First-principles data

high-temperature Ru2Ge3; revPBE; lattice parameter a: 5.803 Å; lattice parameter c: 9.391 Å; vs experiment: a = 5.67, c = 9.184 Å (diffraction)
delta-TaN; HSEsol; cell volume per atom: 10.3 Å³ per atom; vs experiment: TaN (P6/mmm): volume 11.28 Å³/atom (diffraction)
α-WB [I41/amd]; r2SCAN0; bulk elastic modulus: 386 GPa; vs experiment: bulk modulus 381 GPa (powder, radial X-ray diffraction in a diamond anvil cell to 36 GPa)
β1-Ni3Si; optB88-vdW; net magnetic moment μ: 0.00 μ_B/atom
pyrite-type OsS2 [Pa-3]; rVV10; cell volume per atom: 15.7 Å³ per atom; vs experiment: volume 14.79 Å³/atom (diffraction)
Cs2HgSn3S8 (cesium mercury tin sulfide) [P212121, No. 19]; r2SCAN0; calculated bandgap: 3.80 eV; vs experiment: band gap 2.72 eV (orthorhombic)
Pb2O3 [P21/c]; HSE06+D3; calculated bandgap: 2.13 eV
1T-ZrSe2 [P-3m1, No. 164], at the r2SCAN+rVV10 geometry; an optimally tuned hybrid with spin-orbit coupling; calculated smallest direct band-gap energy E_g,dir: 1.74 eV; vs experiment: smallest direct gap 1.61 eV
CsVO3 (cesium vanadium oxide) [Pbcm, No. 57]; HSEsol; calculated bandgap: 4.85 eV; vs experiment: optical gap 3.37 eV (powder, indirect, Tauc plot)
double perovskite FeNaCs2Cl6; r2SCAN0; calculated smallest direct band-gap energy E_g,dir: 4.38 eV; vs experiment: optical gap 2.1 eV (roughly, at room temperature, by optical absorption and photoluminescence, on a single crystal)
Na2Zn3Se4O12 [C2/c, No. 15]; r2SCAN; formation enthalpy: -1.31 eV/atom
Ba3V4O13 [C2/c]; HSEsol; formation enthalpy: -2.86 eV/atom
ureyite (CrNaSi2O6); LAK; calculated smallest direct band-gap energy E_g,dir: 3.35 eV
rocksalt AgBr; r2SCAN0 (remark: without LO-TO splitting); highest optical phonon frequency at Γ: 79 cm-1; vs experiment: highest zone-centre phonon 79 cm⁻¹ (290 K, far-infrared reflection)
Cd4As2I3 [Pa-3, No. 205]; r2SCAN0; calculated smallest direct band-gap energy E_g,dir: 3.08 eV
Ba2ZnSi2O7 [C2/c]; LDA; lattice parameter a: 8.319 Å; b-axis lattice constant: 10.534 Å; lattice parameter c: 8.329 Å; beta: 111.41 deg